First-principles data

1. LiTaO₃ (lithium tantalate) [Cmcm]: LDA (remark: doubtful: it includes the strain energy of another functional's geometry) energy relative to the R3c structure 222.4 meV/atom
2. Ti3Mo3Al2C4 [P3m1]: r²SCAN density 5.952 g/cm³, mean distance to the nearest neighbour 2.225 Å, lattice constant a 3.034 Å, lattice constant c 18.68 Å, mean distance from the Mo site to its first shell of neighbours 2.153 Å
3. ordered MoS₀.₅Se₁.₅, sheet, +0.8% biaxial strain in its plane: r²SCAN (remark: doubtful) hole mass (harmonic mean over directions) 3.099 m_e
4. AlCoPtNi [Pmmm]: r²SCAN magnetic moment 0.53 μB per atom
5. Zn₅SSe₃Te [Imm2], +1.6% biaxial strain in the (001) plane: RPBE energy relative to the unstrained cell 2.496 meV/atom, mean in-plane stress, positive in tension 0.934 GPa
6. LiAg₂Sn [Pm-3m]: MACE-MPA-0 (machine-learned potential) volume 18.6 Å³ per atom; vs observed: LiAg2Sn (Fm-3m): volume 17.90 Å³/atom (293 K, diffraction)
7. SnSi₅ [Imm2]: GGA-PBEsol theoretical band gap 0.23 eV
8. SnGe₃Se₃Te [Pm], -0.75% uniaxial strain along [010]: rev-vdW-DF2 lattice constant a 4.487 Å, lattice constant b 4.010 Å, lattice constant c 11.42 Å, density 5.668 g/cm³, mean distance to the nearest neighbour 2.635 Å, shortest distance from Te to its first shell of neighbours 2.770 Å
9. Li₄CuAsF₃ [P6/mmm]: GGA-PBE density of states within about 0.2 eV of the Fermi level 0.448 states/eV per atom
10. PdNi3Si2 [P-3m1]: GGA-PBE volume 11.9 Å³ per atom
11. CsPbIF2 [P4/mmm]: GGA-PBE electron effective mass 0.26 electron masses
12. ScAlO₃ (scandium aluminate) [Cm]: GGA-PBEsol hole mass (harmonic mean over directions) 3.253 m_e
13. La2Ag4MgTl [P4/mmm]: r²SCAN volume 23.8 Å³ per atom
14. Nb₅P₆ [P6₃/mcm], +0.75% biaxial strain in the (0001) plane: GGA-PBEsol density of states within about 0.4 eV of the Fermi level 0.454 states/eV per atom, energy relative to the unstrained cell 1.244 meV/atom, mean in-plane stress, positive in tension 1.761 GPa
15. Al₃P₂As [Imm2], -2.25% uniaxial strain along [001]: GFN1-xTB (tight binding) volume 21.3 Å³ per atom
16. CaC2-type barium peroxide: GGA-PBEsol volume 16.5 Å³ per atom; vs observed: volume 16.33 Å³/atom (diffraction)
17. MoRu₂Al [Fm-3m]: r²SCAN+rVV10 density of states within about 0.2 eV of the Fermi level 0.905 states/eV per atom, mean Fermi velocity 2.507 10⁵ m/s
18. Ni₃Fe [Pmmn], +1.5% shear strain between [100] and [001]: GGA-PBEsol density of states within about 0.2 eV of the Fermi level 0.862 states/eV per atom, spin polarisation near the Fermi level -62.94 %, largest spin moment on one atom 2.712 μB, energy relative to the unstrained cell 0.599 meV/atom, shear stress 1.209 GPa; vs observed: unstrained Ni3Fe (Cu3Au type, Pm-3m): ordered moment 2.99 μB (for Fe, ordered state)
19. hcp Ir [P63/mmc], at 15 GPa: LDA theoretical band gap 0.00 eV; vs observed: Ir (fcc, Fm-3m) at ambient pressure: band gap 0 eV (a metal, no gap)
20. Ruddlesden–Popper bilayer strontium ruthenate [I4/mmm], -2.25% uniaxial strain along [110]: GGA-PBE magnetic moment 0.32 μB per atom
21. ordered Ga₀.₅Al₀.₅Bi [P-4m2]: PET-MAD-S 1.6 (machine-learned potential) volume 32.3 Å³ per atom
22. Tl2ClBr [P4mm]: GGA-PBE volume 31.3 Å³ per atom
23. CuZn3O4 [Cm]: GGA-PBE magnetic moment 0.12 μB per atom
24. SnGeO2 [Cm]: HSE theoretical smallest direct gap 2.694 eV
25. AgInOS [R3m]: MACE-MPA-0 (machine-learned potential) (remark: without LO-TO splitting) highest zone-center phonon 308 cm⁻¹
26. MgO (magnesium oxide) [Fm-3m], +1% uniaxial strain along [111]: PBEsol+D3 theoretical band gap 4.37 eV; vs observed: unstrained MgO (Fm-3m): band gap 7.7 eV (direct, optical)
27. ordered Hf₀.₅Zr₀.₅N [P4/mmm]: GGA-PBEsol density of states within about 0.2 eV of the Fermi level 0.299 states/eV per atom, mean Fermi velocity 10.45 10⁵ m/s, shear modulus (Hill average) 169.0 GPa, Young's modulus (Hill average) 422.2 GPa, elastic constant C11 502.3 GPa, elastic constant C12 238.5 GPa
28. ZnGeSb₂ [R3m]: HSE theoretical band gap 0.00 eV
29. CuCdInO₃ [P3m1], at 20 GPa: r²SCAN lattice constant a 3.228 Å, lattice constant c 7.293 Å, density 8.547 g/cm³, mean distance to the nearest neighbour 2.149 Å, shortest distance from O to its first shell of neighbours 2.080 Å, longest distance from O to its first shell of neighbours 2.395 Å
30. HfZrBi₂Br₂, sheet: MS2 work function 4.34 eV
31. KBiHf2O6 [Amm2]: GGA-PBEsol electron effective mass 1.07 electron masses
32. diamond-cubic germanium [Fd-3m]: r²SCAN+rVV10 volume 22.8 Å³ per atom; vs observed: volume 22.64 Å³/atom (298 K, diffraction)